Simulation summary

Within HSE06 hybrid DFT, aluminum oxide (AlO) (space group Immm) is found to have a calculated band-gap energy of 2.84 eV. AlB2-type VB₂ (space group P6/mmm) was studied in HISS, where its DOS within ~0.4 eV of E_F equals 0.274 states/eV per atom. CrAg₈ intermetallic (space group I4/mmm) was studied in MACE-MPA-0 (machine-learned potential) (remark: without LO-TO splitting), where its highest Γ-point phonon frequency equals 156 1/cm. AlCu intermetallic (space group P6/mmm) (uniaxial strain ε = -2.4% along [11̄00]) was studied in r2SCAN meta-GGA, where its lattice parameter a equals 4.919 Å, its density ρ equals 5.093 g/cm3, its mean distance to the closest neighbouring atom equals 2.480 Å, its min. Al–1NN distance equals 2.459 Å, its maximum first-shell bond length around aluminum equals 2.526 Å and its ⟨ε_⊥⟩ equals 0.780 %. Measurements on unstrained AlCu (body-centered orthorhombic) find a density of 5.13 g/cm³. In2Sb2SeSTe4 (space group P2/m) (on the lattice of Bi2Sb2SeSTe4) was studied in rev-vdW-DF2, where its calculated band-gap energy equals 0.00 eV. Within rVV10, NbSnSSe3 (space group P3m1) (remark: without LO-TO splitting) is found to have a highest Γ-point phonon frequency of 304 1/cm. Within HSE06 hybrid DFT, V4N3 (space group I4/mmm) is found to have a heat of formation of -1.09 eV atom⁻¹. Within SCAN, PdTeSe (space group Pmn2₁) is found to have a heat of formation of -0.31 eV atom⁻¹. Within r2SCAN meta-GGA, magnesium zinc sulfide (Mg₃ZnS₄) (space group R3̄m) is found to have an average volume per atom of 17.2 Å³/atom. Sr2AuSb (space group Amm2) was studied in GAM (remark: doubtful: it relaxed to a cell whose proportions differ from the given one's by over 8%), where its heat of formation equals -0.55 eV atom⁻¹. strontium magnesium hydride (Sr₂MgH₆) (space group P3̄m1) was studied in WC, where its average volume per atom equals 11.7 Å³/atom. Within r2SCAN meta-GGA, ZrWFe₂ intermetallic (space group P4/mmm) is found to have a minimum optical phonon frequency ω_min at the Γ point (imaginary modes negative) of 106.9 1/cm. Within PET-OMat-S+D3(BJ) (machine-learned potential), Ba3SrNb2O9 (space group P-3m1) (+1.2% biaxial strain in the (0001) plane) is found to have an average volume per atom of 16.1 Å³/atom. In experiments on unstrained Ba3SrNb2O9 (P63/mmc), the volume is 16.33 Å³/atom (diffraction). CdSiN₂ (space group I4̄2d) (biaxial ε_∥ = -2.4%, (001) plane) was studied in DFT-LDA, where its calculated band-gap energy equals 2.02 eV. lithium titanium carbide (LiTi₂C) (space group R3m) was studied in HSE06 hybrid DFT, where its DOS within ~0.2 eV of E_F equals 0.703 states/eV per atom and its mean Fermi velocity ⟨v_F⟩ equals 2.467 10⁵ m/s. cesium scandium sulfide (CsScS₂) (space group P6₃/mmc) (uniaxial strain ε = -1.5% along [11̄00]) was studied in TPSS, where its calculated band-gap energy equals 1.75 eV. platinum selenide (PtSe) (space group R3m) was studied in HSE06 hybrid DFT (remark: without LO-TO splitting), where its highest Γ-point phonon frequency equals 242 1/cm. Within r²SCAN+D3(BJ)-ATM, calcium vanadium oxide (Ca₂V₂O₇) (space group P1̄) is found to have a calculated band-gap energy of 3.23 eV. As measured, Ca2V2O7 (P-1) has a band gap of 2.67 eV (powder, UV-visible absorption edge). Within SevenNet-0 (machine-learned potential), TiMoNi intermetallic (space group I4mm) is found to have an average volume per atom of 14.2 Å³/atom. Within vdW-DF3-opt1, LaBr2 (space group R3m) (+1.2% biaxial strain in the (0001) plane) (remark: doubtful: the average over energy may be far from the value at the Fermi level itself, and can even change the other way) is found to have a DOS within ~0.2 eV of E_F of 1.488 states/eV per atom. Within rev-vdW-DF2, 3R-WS₂ (space group R3m) (+2.4% axial strain along [11̄00] at fixed cross-section) is found to have a mean distance to the closest neighbouring atom of 2.420 Å, a min. S–1NN distance of 2.420 Å and a maximum first-shell bond length around sulfur of 2.437 Å. SnCaO₂S (space group P4mm) was studied in SevenNet-l3i5 (machine-learned potential), where its Voigt–Reuss–Hill shear modulus equals 33.55 GPa, its VRH-averaged elastic modulus E equals 87.91 GPa, its elastic stiffness constant C11 equals 148.6 GPa, its elastic stiffness constant C12 equals 77.39 GPa, its elastic stiffness constant C13 equals 41.05 GPa and its elastic stiffness constant C33 equals 103.5 GPa. Within PET-MAD-S 1.6 (machine-learned potential), SrZn₂CdGa intermetallic (space group I4mm) is found to have an average volume per atom of 21.8 Å³/atom. Cs3F2Cl (space group P-3m1) was studied in r2SCAN meta-GGA (remark: doubtful), where its hole conductivity effective mass (directional harmonic mean) equals 4.216 m_0. CaCoCu₂ intermetallic (space group R3m) was studied in DFT (PBEsol), where its elastic stiffness constant C12 equals 64.86 GPa, its elastic stiffness constant C13 equals 18.35 GPa, its elastic stiffness constant C33 equals 104.8 GPa, its elastic stiffness constant C44 equals 14.83 GPa, its maximum site-projected spin moment equals 1.000 μ_B and its Poisson's ratio ν_H in the Hill approximation equals 0.289. Within HSE06 hybrid DFT, Mn₃Ga intermetallic (space group Fm3̄m) is found to have a net spin moment of 1.01 Bohr magnetons per atom. In the lab, Mn3Ga (cubic D0_3, Fm-3m) shows a saturation moment per atom of 0.133 μB (film, 300 K, on V-buffered MgO, possible atomic disorder). Ni₃AgAu₂In₆ intermetallic (space group R3̄) (biaxial ε_∥ = +3%, (0001) plane) was studied in r2SCAN meta-GGA (remark: without LO-TO splitting), where its highest Γ-point phonon frequency equals 233 1/cm. calcium bismuth antimonide (Ca₂BiSb₂) (space group Immm) (biaxial ε_∥ = -1.2%, (100) plane) was studied in rev-vdW-DF2, where its calculated band-gap energy equals 0.00 eV. CaMg5Bi4 (space group P-3m1) was studied in mBEEF (remark: doubtful: the gap is so narrow that the bands may be inverted), where its hole conductivity effective mass (directional harmonic mean) equals 0.057 m_0. Within mBEEF, La₇Tl intermetallic (space group Fm3̄m) is found to have a DOS within ~0.2 eV of E_F of 1.326 states/eV per atom. alpha-CaF₂ (biaxial ε_∥ = +1%, (110) plane) was studied in DFT-LDA, where its elastic strain energy equals 1.332 meV per atom and its mean in-plane stress σ_∥ (positive = tensile) equals 1.630 GPa. Within SOGGA, MnCo2Al3 (space group P4/mmm) is found to have a net spin moment of 0.30 Bohr magnetons per atom.